First-principles data

Crystal  Space group  System  Theory  Remark  Result  experiment
Nb2Cr2CN  P21/m  -  HSE06  -  calculated energy gap 0.00 eV  -
Rh  -  film with its surfaces parallel to the (110) planes, roughly 8 Å in thickness, outermost Rh sites occupied by Ni  PBEsol  -  net magnetization 0.40 μB per atom  -
α-LiAlO<sub>2</sub>  -  (11-20) slab, 4.2-Å-thick slab  HSE06@PBE  -  calculated minimum vertical band gap 4.147 eV  -
Pb<sub>2</sub>SeTe  P-1  (0 0 1) slab, 14.5-Å-thick slab  PBEsol  -  IP 4.13 eV  -
magnesium tin oxide MgSn<sub>5</sub>O<sub>6</sub>  Cm  -  LDA  -  calculated minimum vertical band gap 1.269 eV  -
α-cristobalite-like CO<sub>2</sub>  -  (0 0 1) slab, 9.9-Å-thick slab  HSE03  -  calculated energy gap 7.38 eV  -
baddeleyite-type TiO2  P21/c  (010) surface, 4.9 Å film  PBEsol  -  IP 6.69 eV  TiO2 (phase not stated): ionisation energy = 7.3 eV
MgZn<sub>3</sub>Sn<sub>2</sub>Ge<sub>2</sub>N<sub>8</sub>  P1  -  PET-OMat-S (machine-learned potential)  -  transverse acoustic velocity v<sub>T</sub> in polycrystalline form 3.598 km/s; θ<sub>D</sub> from the mean sound velocity 507.9 K  -
NaH<sub>3</sub>SeO<sub>5</sub>  Cc  -  MACE-MPA-0 (machine-learned potential)  -  enthalpy of formation -1.23 eV/atom  -
Pb<sub>3</sub>SiC<sub>2</sub>  -  isolated sheet  PBE  doubtful  electron work function 4.48 eV  -
GeSiO<sub>4</sub>  Cmmm  -  LDA  doubtful: it includes the strain energy of another functional's geometry  enthalpy of formation -2.52 eV/atom  -
AuCuSnBi intermetallic  P3m1  -  PET-MAD-S 1.6 (machine-learned potential)  -  lowest ω<sub>opt</sub>(Γ) (< 0 if imaginary) 69.77 1/cm  -
VSi<sub>3</sub>C<sub>4</sub>  P3m1  N<sub>C</sub> center (site 4 of 4), site fraction 1/16  r2SCAN  doubtful: it includes the strain energy of another functional's geometry  substitution energy E<sub>sub</sub> -1.13 eV  -
CuZn2AlSe4  I-42m  -  PBE  -  unit-cell parameter a 5.698 angstrom; lattice parameter c 11.31 angstrom  -
GeTe  Pnma  (0 0 1) slab, 6.4-Å-thick slab  PBEsol  doubtful: it includes the strain energy of another functional's geometry  surface energy σ 0.41 J/m²  -
TiPdSi2  P21/m  (010) surface, 5.3 Å film  PBEsol  -  electron work function 4.54 eV  -
Ge3SSeTe  -  substitutional Ga impurity at the Ge site (Ga_Ge) (next to 3 Se) in a sheet, 1 in 12  LDA  doubtful: it includes the strain energy of another functional's geometry  substitution energy E<sub>sub</sub> -0.40 eV  -
ε-InSe  P-6m2  isolated sheet, 2 monolayers  HSE06@PBE  -  electron affinity 4.37 eV  InSe (layered, R3m): electron affinity = 4.45 eV (few layers)
RuFe<sub>2</sub> intermetallic  Fmmm  (1 0 0) slab, 4.3-Å-thick slab  PBEsol  -  calculated energy gap 0.00 eV  -
TiSiC<sub>2</sub>  Cm  N<sub>C</sub> center (site 3 of 10), site fraction 1/20  PET-OMat-S (machine-learned potential)  -  substitution energy E<sub>sub</sub> -3.06 eV  -
LiPdAl<sub>2</sub> intermetallic  Fm-3m  Mn<sub>Li</sub> center, site fraction 1/8  BLYP  doubtful  substitution energy E<sub>sub</sub> 0.76 eV  -
cadmium mercury zinc telluride CdHg<sub>2</sub>Zn<sub>2</sub>Te<sub>5</sub>  Cm  (0 1 0) slab, 8.8-Å-thick slab  PET-OMat-S (machine-learned potential)  -  surface energy σ 0.15 J/m²  -
L12 MnPt<sub>3</sub>  Pm-3m  (1 1 1) slab, 6.7-Å-thick slab  LDA  -  surface energy σ 2.21 J/m²  -
Hf<sub>2</sub>ZrCN<sub>2</sub>  P-3m1  -  r2SCAN  -  unit-cell parameter a 3.238 angstrom; lattice parameter c 7.933 angstrom  -
minium (Pb<sub>3</sub>O<sub>4</sub>)  -  -  PBEsol  -  unit-cell parameter a 8.825 angstrom; lattice parameter c 6.674 angstrom  a = 8.815, c = 6.566 Å (minium)
InAlPAs  R3m  (11-20) slab, 4.1-Å-thick slab  PET-OMat-S (machine-learned potential)  -  surface energy σ 0.52 J/m²  -
copper indium gallium oxide Cu<sub>2</sub>InGaO<sub>4</sub>  P-3m1  -  PBEsol  -  polycrystalline shear modulus in the Voigt-Reuss-Hill approximation 43.55 GPa; VRH-averaged elastic modulus E 119.2 GPa; elastic stiffness coefficient c<sub>11</sub> 194.0 GPa; elastic stiffness coefficient c<sub>12</sub> 89.94 GPa; elastic stiffness coefficient c<sub>13</sub> 116.0 GPa  -
HSnPO3  Cc  sheet, 1 layer  rev-vdW-DF2  -  calculated minimum vertical band gap 4.131 eV  -
BaZrGe2  Pmn21  (100) surface, 7.8 Å film  PBEsol  doubtful: it includes the strain energy of another functional's geometry  surface energy σ 0.73 J/m²  -
In2PN  P-4m2  -  PBE  -  highest Γ-point phonon frequency of the simulation cell 430.9 1/cm; ΔE<sub>mix</sub> vs. F-43m InP and F-43m InN 142.0 meV/atom  -
tantalum vanadium nitride Ta<sub>2</sub>VN<sub>3</sub>  P3  Ti<sub>Ta</sub> center (site 2 of 4), doped with 25% titanium  r2SCAN  -  electronic DOS in a window of about ±0.4 eV centered on the Fermi energy 0.169 states/eV per atom  -
titanium silicide TiSi  Cmmm  -  PBE  -  electronic DOS in a window of about ±0.4 eV centered on the Fermi energy 0.603 states/eV per atom  -